{"compound": "In2AlP3", "space_group": "P-3m1, no. 164", "system": "(10-10) surface, film thickness 13.0 Å", "method": "PBEsol", "average nearest-neighbor distance [Å]": 2.521, "film thickness t from the outermost nuclear positions [Å]": 13.10, "minimum distance between any two atoms [Å]": 2.323}
{"compound": "rutile-type rhodium(IV) oxide", "system": "(001) surface, film thickness 7.7 Å", "method": "PBE+rVV10L", "mean density of states in a window of roughly ±0.2 eV centred on EF [states/eV per atom]": 0.884}
{"compound": "tantalum metal (Ta)", "space_group": "Im-3m, no. 229", "system": "(110) surface, film thickness 13.9 Å", "method": "optB88-vdW", "work function Φ [eV]": 5.08, "measured": "work function 4.8 eV (single crystal, (110) face, linear temperature fit extrapolated to 0 K, thermionic emission)"}
{"compound": "GaAlN2", "space_group": "Pmc21", "system": "(010) surface, 11.0 Å film", "method": "PBE", "conduction band minimum below the vacuum level [eV]": 3.61}
{"compound": "ilmenite potassium metaantimonate", "system": "(10-11) surface, film thickness 9.1 Å", "method": "r2SCAN", "VBM depth below vacuum [eV]": 4.91}
{"compound": "V2WGe6", "space_group": "C222, no. 21", "system": "(001) surface, film thickness 13.3 Å", "method": "PBE", "work function Φ [eV]": 4.36}
{"compound": "Li2Sn5", "space_group": "P4/mbm, no. 127", "system": "(100) surface, film thickness 10.2 Å", "method": "r2SCAN", "work function Φ [eV]": 3.88}
{"compound": "MgZn4S5", "space_group": "I-4, no. 82", "system": "(100) surface, film thickness 17.1 Å", "method": "PBEsol+D3", "conduction band minimum below the vacuum level [eV]": 4.23}
{"compound": "ilmenite nickel titanium oxide", "space_group": "R-3, no. 148", "system": "(0001) surface, film thickness 13.6 Å", "method": "r2SCAN", "remark": "not the ground state", "maximum atom-resolved spin moment [μB]": 1.609}
{"compound": "WMoSeTeS2", "space_group": "P3m1, no. 156", "method": "r2SCAN+rVV10", "volume per atom [Å³ per atom]": 20.4}
{"compound": "Al2TaNbO8", "space_group": "Cm, no. 8", "method": "PBE", "calculated widest DOS gap near the Fermi level EF [eV]": 3.680, "calculated energy gap between occupied and unoccupied states [eV]": 3.680}
{"compound": "AuCuIn4", "space_group": "I422, no. 97", "method": "PET-MAD-S 1.6 (machine-learned potential)", "volume per atom [Å³ per atom]": 20.9}
{"compound": "Cu2InScO4", "space_group": "P-3m1, no. 164", "system": "(11-20) surface, film thickness 5.0 Å", "method": "PBE", "average nearest-neighbor distance [Å]": 1.897, "film thickness t from the outermost nuclear positions [Å]": 3.351, "minimum distance between any two atoms [Å]": 1.827}
{"compound": "NbSn2S6", "space_group": "P-3m1, no. 164", "system": "Se at the S position (SeS) (site 1 of 3), 1 out of 24", "method": "rVV10", "cell length a [Å]": 3.643, "lattice constant c [Å]": 17.63, "average distance from the impurity site to the 3 nearest atoms [Å]": 2.705, "per-atom volume change ΔV/V0 [%]": 0.821}
{"compound": "gold (Au)", "system": "(001) surface, film thickness 12.4 Å", "method": "r2SCAN", "average nearest-neighbor distance [Å]": 2.915, "film thickness t from the outermost nuclear positions [Å]": 10.30, "minimum distance between any two atoms [Å]": 2.907}
{"compound": "NbSnS4", "system": "2D sheet", "method": "PBE", "remark": "doubtful: the cell and its end members may not have kept one structure", "mixing enthalpy ΔH_mix with respect to SnS2 and NbS2 in the same 2D structure [meV atom⁻¹]": 56.22}
{"compound": "InAlS3", "space_group": "Cm, no. 8", "system": "2D sheet, N = 2 layers", "method": "HSE06", "remark": "doubtful", "conduction band minimum below the vacuum level [eV]": 5.13}
{"compound": "MgZn3O4", "space_group": "R3m, no. 160", "system": "neutral Zn self-interstitial (Zn(i)), relative to the pure elements, supercell of 32 atoms", "method": "PBE", "formation energy [eV]": 3.76}
{"compound": "2H-MoTe2", "space_group": "P63/mmc", "system": "In substituting for Mo, 12.5% In", "method": "PBE", "remark": "doubtful", "cell spin magnetic moment [μB]": 0.000, "maximum atom-resolved spin moment [μB]": 0.000}
{"compound": "TiTaO4", "space_group": "Cmmm, no. 65", "system": "neutral vacant Ti site (VTi), relative to the pure elements, supercell of 24 atoms", "method": "PBEsol", "formation energy [eV]": 3.69}
{"compound": "TaNbSe2S2I4", "system": "2D sheet", "method": "PBE", "mixing enthalpy ΔH_mix with respect to NbSeSI2 and TaSeSI2 in the same 2D structure [meV atom⁻¹]": -1.669}
{"compound": "4H-carborundum", "system": "(10-10) surface, film thickness: 8.0 Å, termination: H", "method": "PBEsol", "calculated energy band gap [eV]": 2.63, "measured": "bulk SiC (4H, P63mc): band gap 3.2 eV (scanning tunnelling spectroscopy)"}
{"compound": "delta-rubidium lead triiodide", "system": "(010) surface, film thickness 4.7 Å", "method": "PET-OMat-S (machine-learned potential)", "surface energy σ [J m-2]": 0.08}
{"compound": "CaGa2GeTe", "space_group": "P6_3mc, no. 186", "system": "neutral Ge-on-Ga antisite (GeGa) (next to 1 Ga and 3 Te), supercell size: 30 atoms", "method": "PBEsol", "mean density of states in a window of roughly ±0.4 eV centred on EF [states/eV per atom]": 0.162}
{"compound": "Ca2ZrHfO6", "space_group": "R3m, no. 160", "method": "r2SCAN", "formation energy [eV/atom]": -3.56}
{"compound": "rock-salt zinc(II) oxide", "system": "neutral H interstitial (H(i)), Zn-rich limit, 32-atom supercell", "method": "MACE-MPA-0 (machine-learned potential)", "formation energy [eV]": 1.41}
{"compound": "CdZn4S4Se", "space_group": "R3m, no. 160", "system": "(11-20) surface, film thickness 7.8 Å", "method": "Stillinger-Weber (force field)", "surface energy σ [J m-2]": 1.05}
{"compound": "cubic BaSnO3", "space_group": "Pm-3m", "method": "MACE-MPA-0 (machine-learned potential)", "volume per atom [Å³ per atom]": 14.6, "measured": "volume 13.87 Å³/atom (diffraction)"}
{"compound": "Hf5Al2C3", "space_group": "R-3m", "system": "Ta substituting for Hf (site 1 of 3), 20% Ta", "method": "PW91", "mean density of states in a window of roughly ±0.4 eV centred on EF [states/eV per atom]": 0.312}
{"compound": "Mg2CdZn3O6", "space_group": "Pm", "method": "PBE", "volume per atom [Å³ per atom]": 10.6}
{"compound": "TiVSiGe", "space_group": "Cm, no. 8", "method": "PET-OMat-S (machine-learned potential)", "polycrystalline shear wave velocity [km/s]": 3.247, "elastic Debye temperature θD [K]": 440.6}
{"compound": "LiFeAs", "space_group": "P4/nmm", "system": "(100) surface, 5.7 Å film", "method": "revPBE", "magnetization M [μB per atom]": 0.66}